Simulation summary

r2SCAN+D3(BJ) predicts that 2H-TaS2 in P63/mmc (+3% uniaxial strain along [1-100]) (remark: without LO-TO splitting) has a highest Γ-point phonon frequency of 404 cm-1. Experiment gives unstrained TaS2 (2H, P63/mmc) a highest zone-centre phonon of 400 cm⁻¹ (Raman spectroscopy). PET-OMat-S (machine-learned potential) predicts that Be2SnSiP4 in #82 has a frequency of the lowest Γ-point optical mode (negative values denote imaginary frequencies) of 137.0 cm-1, an average lattice thermal conductivity at 300 K of 39.71 W/m·K, a lattice thermal conductivity perpendicular to the c axis at 300 K of 42.57 W/m·K, a c-axis κ_lat at 300 K of 34.01 W/m·K and an average lattice thermal conductivity of the isotopically pure crystal at 300 K of 43.57 W/m·K. HSE06 gives V5Pd in Cmmm (remark: without LO-TO splitting) a highest Γ-point phonon frequency of 304 cm-1. GW (G0W0 from PBE) predicts that LiNCO in #63 has a calculated energy gap of 7.42 eV.